Task: estimate the r2SCAN result for intermetallic CaCo₂Sn₂ in I4/mmm.
Answer: volume 19.7 Å³ per atom

Task: estimate the PET-OMat-S (machine-learned potential) result for intermetallic TaNbCo₅Ni in P4/mmm.
Answer: shear modulus (Hill average) 114.2 GPa, Young's modulus (Hill average) 290.1 GPa, elastic constant C11 312.6 GPa, elastic constant C12 151.5 GPa, elastic constant C13 164.7 GPa and elastic constant C33 306.4 GPa

Q: What does PBEsol+SOC give for intermetallic WIrCoCu in F4̄3m?
A: The largest orbital moment on one atom, in size is 0.028 μB.

Task: estimate the LDA result for Y8Fe in P-62m.
Answer: density of states within about 0.2 eV of the Fermi level 1.422 states/eV per atom, spin polarisation near the Fermi level -2.32 % and largest spin moment on one atom 0.802 μB

Task: estimate the r2SCAN result for intermetallic Nb₄Co₃Ni in Amm2.
Answer: formation energy -0.03 eV per atom

Q: What does r2SCAN+D3(BJ) give for C10H2Br2O2S2 in C2/c?
A: The lattice constant a is 21.65 Å, the lattice constant b is 5.648 Å, the lattice constant c is 17.67 Å, the density is 2.402 g/cm³, the mean distance to the nearest neighbour is 1.370 Å and the β of the conventional cell is 104.6 °.
Experimentally, it has a = 21.681, b = 5.678, c = 17.768 Å (single crystal, 100 K, single-crystal X-ray diffraction, on the paper's own axes).

Task: estimate the RPA@PBEsol result for intermetallic ZrRhPdPt in Pmmm (remark: doubtful: it includes the strain energy of another functional's geometry).
Answer: formation energy -0.90 eV per atom

Task: estimate the PBEsol result for the potassium yttrium oxide KYO₂ in R3̄m.
Answer: volume 15.7 Å³ per atom